Simulation summary

At the GGA-PBEsol level, zinc-blende BeS (F-43m) shows a mean phonon thermal conductivity κ<sub>ph</sub> at a temperature of 300 K of 185.6 W/m·K and a κ<sub>l</sub>,avg (300 K, no isotope scattering) of 206.3 W/m·K.
According to PET-MAD-S 1.6+D3(BJ) (machine-learned potential), periclase (MgO) has a mean phonon thermal conductivity κ<sub>ph</sub> at a temperature of 300 K of 61.31 W/m·K and a κ<sub>l</sub>,avg (300 K, no isotope scattering) of 72.77 W/m·K. In experiments on MgO (Fm-3m), the thermal conductivity is 60 W/(m K) (295 K).
At the PET-OMAD-S (machine-learned potential) level, AlB3N4 (P-43m) shows a mean phonon thermal conductivity κ<sub>ph</sub> at a temperature of 300 K of 133.6 W/m·K and a κ<sub>l</sub>,avg (300 K, no isotope scattering) of 141.4 W/m·K.
At the GGA-PBEsol level, zinc blende AlAs shows a mean phonon thermal conductivity κ<sub>ph</sub> at a temperature of 300 K of 72.88 W/m·K and a κ<sub>l</sub>,avg (300 K, no isotope scattering) of 72.88 W/m·K. Experimentally, AlAs (F-43m) has a thermal conductivity of 84 W/(m K) (bulk, approximate value).
At the PET-OMat-S+D3(BJ) (machine-learned potential) level, ClNZr (R-3m) (pressurized to 3 GPa) shows a mean phonon thermal conductivity κ<sub>ph</sub> at a temperature of 300 K of 14.45 W/m·K, a phonon thermal conductivity κ<sub>ph</sub> in the plane normal to c at 300 K of 20.05 W/m·K, a lattice thermal conductivity parallel to c (300 K) of 3.244 W/m·K and a κ<sub>l</sub>,avg (300 K, no isotope scattering) of 15.41 W/m·K.
At the PET-OMAD-S (machine-learned potential) level, parascandolaite (F<sub>3</sub>KMg) shows a mean phonon thermal conductivity κ<sub>ph</sub> at a temperature of 300 K of 5.670 W/m·K and a κ<sub>l</sub>,avg (300 K, no isotope scattering) of 5.718 W/m·K. Experimentally, F3KMg (Pm-3m) has a thermal conductivity of 10 W/(m K) (295 K).
At the GGA-PBEsol level, Be<sub>2</sub>SSe (P-4m2) ((4+4) SL) shows a mean phonon thermal conductivity κ<sub>ph</sub> at a temperature of 300 K of 61.85 W/m·K, a phonon thermal conductivity κ<sub>ph</sub> in the plane normal to c at 300 K of 75.79 W/m·K, a lattice thermal conductivity parallel to c (300 K) of 33.97 W/m·K and a κ<sub>l</sub>,avg (300 K, no isotope scattering) of 87.54 W/m·K.
At the PET-OMAD-S (machine-learned potential) level, half-Heusler CoSbTi ((001) biaxial strain, ε = +2.4%) shows a mean phonon thermal conductivity κ<sub>ph</sub> at a temperature of 300 K of 15.80 W/m·K, a phonon thermal conductivity κ<sub>ph</sub> in the plane normal to c at 300 K of 15.11 W/m·K, a lattice thermal conductivity parallel to c (300 K) of 17.18 W/m·K and a κ<sub>l</sub>,avg (300 K, no isotope scattering) of 16.12 W/m·K. Measurements on CoSbTi (half-Heusler, F-43m) find a thermal conductivity of 25 W/(m K) (323 K, undoped). Measurements on unstrained CoSbTi (half-Heusler, F-43m) find a thermal conductivity of 8.07 W/(m K) (300 K, lattice part, electronic part subtracted by Wiedemann-Franz law).
According to GGA-PBEsol, rock-salt NaCl (Fm-3m) (remark: doubtful) has a mean phonon thermal conductivity κ<sub>ph</sub> at a temperature of 300 K of 5.221 W/m·K and a κ<sub>l</sub>,avg (300 K, no isotope scattering) of 5.321 W/m·K. In experiments on it, the thermal conductivity is 6.5 W/(m K) (rock salt).
According to GGA-PBEsol, antifluorite Li<sub>2</sub>O has a mean phonon thermal conductivity κ<sub>ph</sub> at a temperature of 300 K of 21.23 W/m·K and a κ<sub>l</sub>,avg (300 K, no isotope scattering) of 21.95 W/m·K.
According to PET-OMat-S (machine-learned potential), double perovskite Ba2MgWO6 (Fm-3m) has a mean phonon thermal conductivity κ<sub>ph</sub> at a temperature of 300 K of 6.221 W/m·K and a κ<sub>l</sub>,avg (300 K, no isotope scattering) of 6.271 W/m·K.
According to GGA-PBEsol, zinc blende OZn has a mean phonon thermal conductivity κ<sub>ph</sub> at a temperature of 300 K of 51.17 W/m·K and a κ<sub>l</sub>,avg (300 K, no isotope scattering) of 57.48 W/m·K. Experimentally, OZn (wurtzite, P63mc) has a thermal conductivity of 0.54 W/(cm K) (300 K).
According to PET-MAD-S 1.6 (machine-learned potential), BeZnSeTe (P3m1) (+0.75% biaxial strain in the (0001) plane) has a mean phonon thermal conductivity κ<sub>ph</sub> at a temperature of 300 K of 19.01 W/m·K, a phonon thermal conductivity κ<sub>ph</sub> in the plane normal to c at 300 K of 20.18 W/m·K, a lattice thermal conductivity parallel to c (300 K) of 16.67 W/m·K and a κ<sub>l</sub>,avg (300 K, no isotope scattering) of 20.48 W/m·K.
According to PET-OMat-S (machine-learned potential), HgK<sub>2</sub>O<sub>2</sub> (I4/mmm) has a mean phonon thermal conductivity κ<sub>ph</sub> at a temperature of 300 K of 1.628 W/m·K, a phonon thermal conductivity κ<sub>ph</sub> in the plane normal to c at 300 K of 1.476 W/m·K, a lattice thermal conductivity parallel to c (300 K) of 1.930 W/m·K and a κ<sub>l</sub>,avg (300 K, no isotope scattering) of 1.633 W/m·K.
At the GGA-PBEsol level, cubic F<sub>2</sub>Sr (remark: doubtful) shows a mean phonon thermal conductivity κ<sub>ph</sub> at a temperature of 300 K of 8.672 W/m·K and a κ<sub>l</sub>,avg (300 K, no isotope scattering) of 8.685 W/m·K. As measured, F2Sr (Fm-3m) has a thermal conductivity of 8.3 W/(m K) (cubic, single crystal, 300 K).
According to GGA-PBEsol, zinc blende SeZn (F-43m) has a mean phonon thermal conductivity κ<sub>ph</sub> at a temperature of 300 K of 19.25 W/m·K and a κ<sub>l</sub>,avg (300 K, no isotope scattering) of 20.27 W/m·K. Measurements on it find a thermal conductivity of 18 W/(m K) (cubic, single crystal).
According to PET-OMAD-S (machine-learned potential), Hf<sub>2</sub>N<sub>2</sub>S (P-3m1) (pressurized to 12 GPa) has a mean phonon thermal conductivity κ<sub>ph</sub> at a temperature of 300 K of 25.38 W/m·K, a phonon thermal conductivity κ<sub>ph</sub> in the plane normal to c at 300 K of 30.85 W/m·K, a lattice thermal conductivity parallel to c (300 K) of 14.44 W/m·K and a κ<sub>l</sub>,avg (300 K, no isotope scattering) of 25.93 W/m·K.
At the PET-MAD-S 1.6 (machine-learned potential) level, griceite (FLi) (uniaxial strain ∥ [001]: +2%) shows a mean phonon thermal conductivity κ<sub>ph</sub> at a temperature of 300 K of 11.63 W/m·K, a phonon thermal conductivity κ<sub>ph</sub> in the plane normal to c at 300 K of 12.14 W/m·K, a lattice thermal conductivity parallel to c (300 K) of 10.61 W/m·K and a κ<sub>l</sub>,avg (300 K, no isotope scattering) of 11.71 W/m·K. Measurements on unstrained FLi (Fm-3m) find a thermal conductivity of 11.3 W/(m K) (300 K), a thermal conductivity of 0.113 W/(cm K) (single crystal, at 273 or 293 K) and a thermal conductivity of 10 W/(m K) (single crystal, 273 K).
At the PET-MAD-S 1.6 (machine-learned potential) level, sphalerite-type CdTe shows a mean phonon thermal conductivity κ<sub>ph</sub> at a temperature of 300 K of 5.807 W/m·K and a κ<sub>l</sub>,avg (300 K, no isotope scattering) of 5.930 W/m·K. Experiment gives it a thermal conductivity of 7.5 W/(m K) (300 K).
At the PET-OMAD-S (machine-learned potential) level, AsCaMg<sub>2</sub>Sb (P3m1) ((3+3) SL) shows a mean phonon thermal conductivity κ<sub>ph</sub> at a temperature of 300 K of 2.911 W/m·K, a phonon thermal conductivity κ<sub>ph</sub> in the plane normal to c at 300 K of 3.190 W/m·K, a lattice thermal conductivity parallel to c (300 K) of 2.352 W/m·K and a κ<sub>l</sub>,avg (300 K, no isotope scattering) of 2.933 W/m·K.
According to PET-OMAD-S (machine-learned potential), AlBN<sub>2</sub> (R3m) (uniaxial strain ∥ [0001]: +1%) has a mean phonon thermal conductivity κ<sub>ph</sub> at a temperature of 300 K of 36.97 W/m·K, a phonon thermal conductivity κ<sub>ph</sub> in the plane normal to c at 300 K of 34.66 W/m·K, a lattice thermal conductivity parallel to c (300 K) of 41.59 W/m·K and a κ<sub>l</sub>,avg (300 K, no isotope scattering) of 37.44 W/m·K.
According to GGA-PBEsol, rock-salt CaS (Fm-3m) has a mean phonon thermal conductivity κ<sub>ph</sub> at a temperature of 300 K of 27.48 W/m·K and a κ<sub>l</sub>,avg (300 K, no isotope scattering) of 29.54 W/m·K.
According to PET-MAD-S 1.6+D3(BJ) (machine-learned potential), MgCdSe2 (P3m1) has a mean phonon thermal conductivity κ<sub>ph</sub> at a temperature of 300 K of 7.862 W/m·K, a phonon thermal conductivity κ<sub>ph</sub> in the plane normal to c at 300 K of 8.197 W/m·K, a lattice thermal conductivity parallel to c (300 K) of 7.191 W/m·K and a κ<sub>l</sub>,avg (300 K, no isotope scattering) of 8.181 W/m·K.
According to PET-OMat-S (machine-learned potential), T2-Al<sub>2</sub>C<sub>2</sub>Mg (P-3m1) (pressurized to 2 GPa) has a mean phonon thermal conductivity κ<sub>ph</sub> at a temperature of 300 K of 19.25 W/m·K, a phonon thermal conductivity κ<sub>ph</sub> in the plane normal to c at 300 K of 20.95 W/m·K, a lattice thermal conductivity parallel to c (300 K) of 15.86 W/m·K and a κ<sub>l</sub>,avg (300 K, no isotope scattering) of 19.87 W/m·K.
At the PET-OMat-S (machine-learned potential) level, antifluorite Li<sub>2</sub>Se (Fm-3m) shows a mean phonon thermal conductivity κ<sub>ph</sub> at a temperature of 300 K of 8.570 W/m·K and a κ<sub>l</sub>,avg (300 K, no isotope scattering) of 9.183 W/m·K.
According to GGA-PBEsol, rock-salt SrO (Fm-3m) has a mean phonon thermal conductivity κ<sub>ph</sub> at a temperature of 300 K of 12.43 W/m·K and a κ<sub>l</sub>,avg (300 K, no isotope scattering) of 12.47 W/m·K. In the lab, it shows a thermal conductivity of 10 W/(m K) (300 K).
At the GGA-PBEsol level, β-cristobalite SiO2 (I-42d) (remark: doubtful) shows a mean phonon thermal conductivity κ<sub>ph</sub> at a temperature of 300 K of 10.45 W/m·K, a phonon thermal conductivity κ<sub>ph</sub> in the plane normal to c at 300 K of 10.84 W/m·K, a lattice thermal conductivity parallel to c (300 K) of 9.671 W/m·K and a κ<sub>l</sub>,avg (300 K, no isotope scattering) of 10.46 W/m·K. As measured, SiO2 (amorphous, fused silica) has a thermal conductivity of 1.4 W/(m K) (bulk). As measured, SiO2 (quartz, P3121) has a thermal conductivity of 7.24 W/(m K) (single crystal, in the basal plane, 273 K) and a thermal conductivity of 12.1 W/(m K) (single crystal, along c, 298 K).
At the PET-MAD-S 1.6 (machine-learned potential) level, calcite CCaO<sub>3</sub> shows a mean phonon thermal conductivity κ<sub>ph</sub> at a temperature of 300 K of 3.288 W/m·K, a phonon thermal conductivity κ<sub>ph</sub> in the plane normal to c at 300 K of 3.154 W/m·K, a lattice thermal conductivity parallel to c (300 K) of 3.558 W/m·K and a κ<sub>l</sub>,avg (300 K, no isotope scattering) of 3.306 W/m·K. Experiment gives CCaO3 (R-3c) a thermal conductivity of 4.64 W/(m K) (calcite), a thermal conductivity of 4.64 W/(m K) (in the basal plane, 273 K) and a thermal conductivity of 0.055 W/(cm K) (single crystal, along c, at 273 or 293 K).
According to PET-MAD-S 1.6 (machine-learned potential), AlAs<sub>3</sub>Ga<sub>2</sub> (I-4m2) has a mean phonon thermal conductivity κ<sub>ph</sub> at a temperature of 300 K of 32.78 W/m·K, a phonon thermal conductivity κ<sub>ph</sub> in the plane normal to c at 300 K of 36.25 W/m·K, a lattice thermal conductivity parallel to c (300 K) of 25.83 W/m·K and a κ<sub>l</sub>,avg (300 K, no isotope scattering) of 33.35 W/m·K.
According to PET-OMat-S+D3(BJ) (machine-learned potential), AsISr<sub>2</sub> (R-3m) has a mean phonon thermal conductivity κ<sub>ph</sub> at a temperature of 300 K of 2.014 W/m·K, a phonon thermal conductivity κ<sub>ph</sub> in the plane normal to c at 300 K of 2.258 W/m·K, a lattice thermal conductivity parallel to c (300 K) of 1.525 W/m·K and a κ<sub>l</sub>,avg (300 K, no isotope scattering) of 2.016 W/m·K.
At the PET-OMat-S+D3(BJ) (machine-learned potential) level, InAlN2 (R3m) shows a mean phonon thermal conductivity κ<sub>ph</sub> at a temperature of 300 K of 86.29 W/m·K, a phonon thermal conductivity κ<sub>ph</sub> in the plane normal to c at 300 K of 95.31 W/m·K, a lattice thermal conductivity parallel to c (300 K) of 68.25 W/m·K and a κ<sub>l</sub>,avg (300 K, no isotope scattering) of 87.41 W/m·K.
According to PET-OMat-S (machine-learned potential), wurtzite ZnS (P63mc) (-1% uniaxial strain along [0001]) has a mean phonon thermal conductivity κ<sub>ph</sub> at a temperature of 300 K of 32.91 W/m·K, a phonon thermal conductivity κ<sub>ph</sub> in the plane normal to c at 300 K of 32.88 W/m·K, a lattice thermal conductivity parallel to c (300 K) of 32.97 W/m·K and a κ<sub>l</sub>,avg (300 K, no isotope scattering) of 36.45 W/m·K. As measured, unstrained ZnS (F-43m) has a thermal conductivity of 27 W/(m K) (300 K). As measured, unstrained ZnS (cubic, F-43m) has a thermal conductivity of 27 W/(m K) (300 K). As measured, unstrained ZnS (wurtzite, P63mc) has a thermal conductivity of 27 W/(m K) (in the basal plane).